Formula	Symmetry	Case	measured	Method	Remark	Result
Hg4Zn3Te7	Cm, No. 8	Al-for-Hg substitution (AlHg) (site 4 of 4), 1-in-12 replacement	-	DFT-HSE06	-	calculated widest gap near the Fermi level 0.457 eV; calculated gap between filled and empty levels 0.000 eV
BaS3	Aea2	Bi substituting for S (5-fold site), 1 in 24	BaS3 (P-421m): band gap 2.51 eV (nanostructure, diffuse reflectance)	DFT-HSE06	-	calculated widest gap near the Fermi level 0.942 eV; calculated gap between filled and empty levels 0.942 eV; net spin moment of the cell 1 μB; largest spin moment on one atom 0.224 μB
CaI2	R-3m	neutral Ca interstitial, 36-atom cell	undoped CaI2 (P-3m1): band gap 6.0 eV	HSE06+D3(BJ)	-	calculated widest gap near the Fermi level 4.227 eV; net spin moment of the cell 0.000 μB; largest spin moment on one atom 0.031 μB
FrNa2P	Pmmn, No. 59	As-for-P substitution (AsP), 1-in-8 replacement	-	DFT-HSE06	-	calculated widest gap near the Fermi level 0.629 eV; calculated gap between filled and empty levels 0.629 eV
TiSnS2Se2	P3m1	neutral Ti vacancy (site 2 of 2), 48-atom cell	-	HISS	doubtful: the cell, or its vacuum, may be too small for this result	calculated widest gap near the Fermi level 0.757 eV; calculated gap between filled and empty levels 0.757 eV
La3MnGaS7	P6_3, No. 173	neutral La vacancy (VLa), 24-atom simulation cell	-	DFT-HSE06	not the ground state	calculated widest gap near the Fermi level 0.671 eV; calculated gap between filled and empty levels 0.671 eV; net spin moment of the cell 7 μB; largest spin moment on one atom 3.973 μB
GaAlSeS	P-3m1	neutral Ga vacancy, 32-atom cell	-	HSE06+D3(BJ)	doubtful	calculated widest gap near the Fermi level 1.754 eV; net spin moment of the cell 0.000 μB; largest spin moment on one atom 0.000 μB
RbAlS2	Ama2, No. 40	I-for-S substitution (IS) (5-fold site), 1-in-16 replacement	-	DFT-HSE06	-	calculated widest gap near the Fermi level 1.460 eV; calculated gap between filled and empty levels 1.460 eV; net spin moment of the cell 1 μB; largest spin moment on one atom 0.135 μB
In2AlP3	C222_1, No. 20	neutral In-on-Al antisite defect (InAl), 24-atom simulation cell	-	HLE16	-	calculated widest gap near the Fermi level 1.859 eV; calculated gap between filled and empty levels 1.859 eV
Mg3Pb4S7	R-3m	neutral Mg vacancy (site 1 of 2), 42-atom cell	-	DFT-HSE06	-	calculated widest gap near the Fermi level 0.691 eV; calculated gap between filled and empty levels 0.000 eV
VOF	P41212	-	-	DFT-HSE06	-	calculated widest gap near the Fermi level 2.479 eV; calculated gap between filled and empty levels 2.479 eV; largest spin moment on one atom 1.640 μB
MgZn2S3	I-4m2, No. 119	neutral Zn-on-Mg antisite defect (ZnMg), 30-atom simulation cell	-	HSE06@PBE	-	calculated widest gap near the Fermi level 3.495 eV; calculated gap between filled and empty levels 3.495 eV